First-principles data

Q: What does PBEsol give for SrCaZr2O6 [Pmm2]?
A: The heat of formation is -3.50 eV per atom.

Task: estimate the r²SCAN result for CaBAs [C2/m] (biaxial ε_∥ = -2.4%, (001) plane).
Answer: a 8.170 Å, unit cell dimension b 3.522 Å, c-axis lattice parameter 9.335 Å, ρ_calc 3.286 g/cm3, average nearest-neighbour interatomic distance 2.225 Å and shortest center-to-vertex distance in the As coordination polyhedron 2.437 Å

Q: What does PBEsol give for InGaSb2 [P3m1]?
A: The average volume per atom is 31.6 A^3/atom.

Q: What does PBE give for NiPtGeSi [Pm]?
A: The heat of formation is -0.47 eV per atom.

Task: estimate the GFN1-xTB (tight binding) result for BAs [P-6m2] (remark: without LO-TO splitting).
Answer: highest Γ-point phonon frequency 867 cm-1
In the lab, BAs (zinc blende, F-43m) shows a highest zone-centre phonon of 698 cm⁻¹ (single crystal, 294 K, Raman spectroscopy).

Task: estimate the PBEsol result for NbDyO4 [I41/amd].
Answer: a 7.237 Å, c-axis lattice parameter 6.611 Å, ρ_calc 6.128 g/cm3 and average nearest-neighbour interatomic distance 1.913 Å

Q: What does PBEsol give for Ru2NiAl3 [Cmmm]?
A: The calculated VBM–CBM gap is 0.00 eV.

Q: What does rev-vdW-DF2 give for CoFe3Te4 [P-4m2] (biaxial ε_∥ = +1.5%, (001) plane)?
A: The ε_⊥ (normal to the (001) plane) is -1.232 %.

Q: What does LDA give for SnSi5 [P3m1] (remark: without LO-TO splitting)?
A: The highest Γ-point phonon frequency is 488 cm-1.

Q: What does SevenNet-0 (machine-learned potential) give for VWSi4 [C2/m] (+1% uniaxial strain along [010])?
A: The energy relative to the unstrained structure is 0.675 meV/atom and the uniaxial normal stress (compression negative) is 1.617 GPa.

Q: What does PET-MAD-S 1.6+D3(BJ) (machine-learned potential) give for a nanosheet of Sn2TiS3Se3 (uniaxially strained by +1% along a shortest lattice vector, transverse dimensions unchanged)?
A: The energy relative to the unstrained structure is 0.861 meV/atom and the 2D uniaxial stress σ (positive in tension) is 0.686 N/m.

Q: What does PBEsol give for MgZn4O5 [P3m1] (+1% biaxial strain in the (0001) plane, other dimensions held)?
A: The average nearest-neighbour interatomic distance is 1.986 Å, the shortest center-to-vertex distance in the Mg coordination polyhedron is 1.976 Å and the longest Mg–X distance (X = first-shell neighbor) is 1.997 Å.

Q: What does rigid-ion Morse (force field) give for SnZnO3 [R32] (+2.4% biaxial strain parallel to (0001), zero out-of-plane strain)?
A: The energy relative to the unstrained structure is 14.05 meV/atom and the average of the two in-plane principal stresses (tension taken as positive) is 7.842 GPa.

Q: What does PW91 give for BiAlPd4Y4 [P4/m] (uniaxial [100] strain of -3%) (remark: doubtful)?
A: The energy relative to the unstrained structure is 5.432 meV/atom.

Task: estimate the PBEsol result for Ni2HfSi2 [I4/mmm] (biaxial ε_∥ = +1%, (100) plane).
Answer: c-axis lattice parameter 9.700 Å, ρ_calc 8.760 g/cm3, average nearest-neighbour interatomic distance 2.371 Å, shortest center-to-vertex distance in the Hf coordination polyhedron 2.865 Å, longest Hf–X distance (X = first-shell neighbor) 3.085 Å and ε_⊥ (normal to the (100) plane) -1.073 %

Q: What does PBE give for Mn2FeCuSb2 [R3m]?
A: The heat of formation is 0.06 eV per atom.

Q: What does PBEsol give for a nanosheet of CoCl2 (-0.75% uniaxial strain along the shortest lattice vector) (remark: without LO-TO splitting)?
A: The highest Γ-point phonon frequency is 267 cm-1.

Task: estimate the SevenNet-0 (machine-learned potential) result for Pb2SeTe [R-3m].
Answer: average volume per atom 32.8 A^3/atom

Task: estimate the PBEsol result for CdSnO3 [C2/m] (-1% biaxial strain in the (010) plane).
Answer: energy relative to the unstrained structure 1.897 meV/atom and average of the two in-plane principal stresses (tension taken as positive) -1.932 GPa

Q: What does PBE+D3(BJ) give for Sn5MgO6 [P4mm] (biaxial ε_∥ = +1.6%, (001) plane)?
A: The m_e* is 0.34 m_e.

Q: What does SCAN give for ordered Al0.5In0.5N [P4/mmm] (with the lattice vectors of ScInN2) (remark: doubtful)?
A: The harmonic mean of the directional hole effective masses is 0.447 m_e.

Q: What does PBE give for NbKO3 [Amm2] (remark: without LO-TO splitting)?
A: The highest Γ-point phonon frequency is 605 cm-1.
Measurements on it find a highest zone-centre phonon of 600 cm⁻¹ (orthorhombic perovskite, ceramic, 300 K, Raman).

Task: estimate the PBEsol result for simple cubic Sb.
Answer: mean Fermi velocity ⟨v_F⟩ 15.84 10⁵ m/s

Q: What does PBE give for ZnK4PAs [R3m]?
A: The average volume per atom is 36.2 A^3/atom.

Task: estimate the PET-OMat-S (machine-learned potential) result for a sheet of ZrNBr.
Answer: lowest ω_opt(Γ) (< 0 if imaginary) 44.05 cm-1

Task: estimate the PBE result for BiMgK [P4/nmm] (+0.75% [100]/[001] shear strain).
Answer: average nearest-neighbour interatomic distance 3.239 Å, shortest center-to-vertex distance in the Bi coordination polyhedron 3.017 Å and longest Bi–X distance (X = first-shell neighbor) 3.022 Å

Task: estimate the PBEsol result for In4Ag [P-6m2] (remark: doubtful).
Answer: density of states within about 0.2 eV of the Fermi energy 0.341 states/eV per atom

Q: What does PBE give for NbTaO5 [Pm] (+1.6% biaxial strain parallel to (001), zero out-of-plane strain)?
A: The calculated minimum direct energy gap is 2.111 eV.

Q: What does PBEsol give for rocksalt MgO (+3% biaxial strain parallel to (001), zero out-of-plane strain)?
A: The static dielectric constant ε_0 is 12.7.
Experiment gives unstrained MgO (Fm-3m) a static permittivity of 9.65.

Q: What does SCAN give for Ni2RuSi6 [P-3m1]?
A: The average volume per atom is 13.5 A^3/atom.

Q: What does PBE give for CoNiGe4 [P4/nmm]?
A: The heat of formation is -0.16 eV per atom.

Task: estimate the PBEsol result for Al6Au5Pd [C2/m].
Answer: density of states within about 0.4 eV of the Fermi energy 0.253 states/eV per atom